First-principles data

Cs5AuCl4 (#12) by DFT (r2SCAN) (remark: doubtful) -> average electron effective mass 1.44 m_e
silver, biaxially strained by -1.5% in the (111) plane by DFT (r2SCAN) -> mean density of states in a window of roughly ±0.2 eV centred on EF 0.254 states/eV per atom, average band velocity magnitude at EF 14.83 10⁵ m/s
Zr2N2Te (#71), biaxially strained by +2% in the (001) plane by hybrid DFT (HSE06) -> a 3.805 angstrom, lattice constant b 4.181 angstrom, unit cell dimension c 12.52 angstrom, ρ_calc 5.638 g cm⁻³, average distance from each atom to its closest neighbor 2.332 angstrom, shortest Te–neighbor distance in the first coordination shell 2.999 angstrom
silver nickelate (#15) by DFT (r2SCAN) -> volume 11 Å^3/atom; vs lab value: AgNiO2 (R-3m): volume 11.45 Å³/atom (diffraction)
Ti2Zr2O (#123), biaxially strained by -0.8% in the (110) plane by MACE-MPA-0 (machine-learned potential) -> volume 17 Å^3/atom
Na3Eu3Sb2Bi (#189) by revM06 -> net magnetization 2.3 μB/atom
TiNi2Si3 (R3m), at 4.5 GPa by HLE17 -> mean density of states in a window of roughly ±0.2 eV centred on EF 0.349 states/eV per atom
Rb2NbBr2I4 (I4/mmm) by DFT (PBEsol) -> ΔEf -1.2 eV atom⁻¹
TaVZr2Se8 (#2) by PET-OMat-S (machine-learned potential) (remark: doubtful: it includes the strain energy of another functional's geometry) -> ΔEf -1.0 eV atom⁻¹
TlCrF6 (R-3) by hybrid DFT (HSE06) -> net magnetization 0.4 μB/atom
BaSrZn6In (P-3m1), P-3m1 order with 100% unlike pairs by r²SCAN+SOC -> mean density of states in a window of roughly ±0.4 eV centred on EF 0.453 states/eV per atom
MgTiCl6 (#147) by GW (G₀W₀@r²SCAN) -> theoretical band gap Eg 4.1 eV
CrTa4VB6 (#10) by hybrid DFT (HSE06) -> theoretical band gap Eg 0.0 eV
CoCu4Sn7 (#35) by MACE-MPA-0 (machine-learned potential) -> volume 20 Å^3/atom
MgCu5S5Se (#156), +1.5% biaxial strain in (0001), no Poisson relaxation by DFT (r2SCAN) -> mean density of states in a window of roughly ±0.4 eV centred on EF 0.697 states/eV per atom, strain energy 4.361 meV per atom, mean in-plane normal stress in the tension-positive convention 2.623 GPa
Ca2PtSn (Cmc21) by DFT (r2SCAN) -> mean density of states in a window of roughly ±0.2 eV centred on EF 0.296 states/eV per atom
MgMnCu4Zn2 (#123) by vdW-DF2 -> volume 15 Å^3/atom
HfVMo2N4 (#156) by PBEsol+DMFT -> largest long-lived d-shell local moment in the paramagnetic state 0.518 μ_B, highest instantaneous on-site magnetic moment of the d electrons 1.798 μ_B, m*/m_band 1.461
Ca2LaInSi (I4mm), -1.5% biaxial strain in the (001) plane by v2-sregTM -> mean density of states in a window of roughly ±0.2 eV centred on EF 0.977 states/eV per atom
Mo5Cr (#12) by DFT (r2SCAN) -> volume 15 Å^3/atom
Nb2Ir5Mn (#38) by DFT (PBEsol) -> volume 14 Å^3/atom
Cs2CdSe2 (#72) by hybrid DFT (HSE06) -> theoretical minimum direct energy gap 2.877 eV
wurtzite beryllium selenide (#186) by DFT (r2SCAN) -> theoretical minimum direct energy gap 4.593 eV; vs lab value: BeSe (zincblende, F-43m): smallest direct gap 5.5 eV (direct gap at zone centre)
nickel monoaluminide (#166) by optB88-vdW -> elastic stiffness coefficient c13 89.24 GPa, elastic stiffness coefficient c33 316.8 GPa, elastic stiffness coefficient c44 61.36 GPa, Poisson's ratio (Hill) 0.322, aggregate compressional wave velocity VP 6.193 km/s, transverse wave speed cT in a polycrystalline solid 3.176 km/s; vs lab value: NiAl (Pm-3m): Poisson's ratio 0.307
Be2HgZn2Te5 (I-4m2) by evGW0@r²SCAN -> theoretical minimum direct energy gap 2.239 eV
Al5P2AsSb2 (Imm2) by DFT (PBEsol) -> incompressibility 68 GPa
Pt2Ge3Si (#39) by DFT (PBEsol) -> volume 17 Å^3/atom
Sc6Zn6SnPb2 (#12) by DFT (PBEsol) -> mean density of states in a window of roughly ±0.4 eV centred on EF 0.742 states/eV per atom
Pb2NiF6 (#164) by r²SCAN+SOC -> largest local magnetic moment (spin contribution) 1.738 μ_B, magnitude of the largest atomic orbital magnetic moment 0.088 μ_B
Ba4CuAuBi2 (#123) by PET-OMat-S (machine-learned potential) (remark: without LO-TO splitting) -> highest-frequency Γ mode without LO–TO splitting 101 cm^-1
CuAu-ordered CuInS2 (P-4m2), +1% uniaxial strain along [110], other dimensions held by DFT (PBEsol) -> optical reflectivity at a wavelength of 589 nm 26.01 %, real refractive index (589 nm) 2.818, absorption index k at 589 nm 0.810, real refractive index (193 nm) 1.839, absorption index k at 193 nm 1.734; vs lab value: unstrained CuInS2 (chalcopyrite, I-42d): refractive index 2.6
La2Cu3Sn6 (I4mm) by DFT (r2SCAN) -> ΔEf -0.4 eV atom⁻¹